ScFe4As2 (P42/mnm), (100) surface, 3.5 Å film by HSE → magnetic moment per atom 1.57 μB/atom
V6RhGa (Pm-3), neutral Rh vacancy, pure-element reservoirs, 32-atom supercell by GGA-PBEsol → defect formation enthalpy ΔH_f 4.62 eV
Cd3Zn3S4Se2 (P-4m2) by MS1 → calculated largest energy gap near the Fermi level 1.611 eV, calculated HOMO-LUMO gap 1.611 eV
MgMnBi2S4Cl2 (010) surface (C2/m), 7.7 Å thick layer by PET-OMat-S (machine-learned potential) (remark: not the ground state) → surface energy per unit area 0.31 J m-2
ordered Cd0.8Zn0.2Te (Cm) by DD-PBE0 → calculated largest energy gap near the Fermi level 1.536 eV, calculated HOMO-LUMO gap 1.536 eV [experiment: Cd0.8Zn0.2Te (alloy, F-43m): band gap 1.57 eV (300 K, optical transmission cut-on)]
CrMn2AuN (P2), Ag on the Au site, 1 of 6 replaced by r²SCAN → substitution energy E_sub 0.95 eV
GeSbTe3, P on the Sb site in a sheet, 1 of 8 replaced by GGA-PBEsol → substitution energy E_sub 0.64 eV
Ti5Sn3 (P6_3/mcm) by mBEEF → electronic density of states near the Fermi level (within about 0.4 eV) 0.811 states/eV per atom